compound	symmetry	case	functional	result	lab value
Mg4IrPtIn2	P-6m2	-	hybrid DFT (HSE06)	minimum optical phonon frequency ω_min at the Γ point (imaginary modes negative) 54.58 1/cm	-
LuF3	Pm-3m, No. 221	+2.4% uniaxial strain along [001], other dimensions held	DFT (PBEsol)	minimum optical phonon frequency ω_min at the Γ point (imaginary modes negative) 99.24 1/cm; direction-averaged optical dielectric constant 2.020; orientationally averaged refractive index in the long-wavelength limit 1.421; ne − no 0.003	unstrained LuF3 (Pnma): electronic permittivity = 2.367 (along b, 295 K, polarized infrared reflectance), refractive index = 1.525 (at 589 nm, only one index listed)
CrIr7	Fm-3m, No. 225	-	DFT (LDA)	minimum optical phonon frequency ω_min at the Γ point (imaginary modes negative) 88.12 1/cm	-
FeRu3	Pmm2	-	DFT (PBEsol)	minimum optical phonon frequency ω_min at the Γ point (imaginary modes negative) 143.9 1/cm	-
MgSnP2O8	C2/m, No. 12	-	MACE-MPA-0 (machine-learned potential)	minimum optical phonon frequency ω_min at the Γ point (imaginary modes negative) 129.3 1/cm	-
Mg2SnSe4	I-42m, No. 121	-	DFT (PBEsol)	minimum optical phonon frequency ω_min at the Γ point (imaginary modes negative) 64.21 1/cm; direction-averaged optical dielectric constant 5.975; orientationally averaged refractive index in the long-wavelength limit 2.444	-
Fe2Ni3Cu	P4/mmm, No. 123	-	SevenNet-0 (machine-learned potential)	minimum optical phonon frequency ω_min at the Γ point (imaginary modes negative) 70.00 1/cm	-
Ti2Co3Ni2Al3	P4mm, No. 99	-	PET-OMat-S (machine-learned potential)	minimum optical phonon frequency ω_min at the Γ point (imaginary modes negative) 75.64 1/cm	-
Ta3W2Ru3	Imm2, No. 44	-	PET-OMat-S (machine-learned potential)	minimum optical phonon frequency ω_min at the Γ point (imaginary modes negative) 36.80 1/cm	-
TiPd5Si	P4/mmm, No. 123	-	DFT (PBEsol)	minimum optical phonon frequency ω_min at the Γ point (imaginary modes negative) 107.3 1/cm	-
Hf4IrNi3	R-3m, No. 166	-	MACE-MPA-0 (machine-learned potential)	minimum optical phonon frequency ω_min at the Γ point (imaginary modes negative) -43.06 1/cm	-
MgAuSb	F-43m, No. 216	-	DFT (PBEsol)	minimum optical phonon frequency ω_min at the Γ point (imaginary modes negative) 124.1 1/cm	-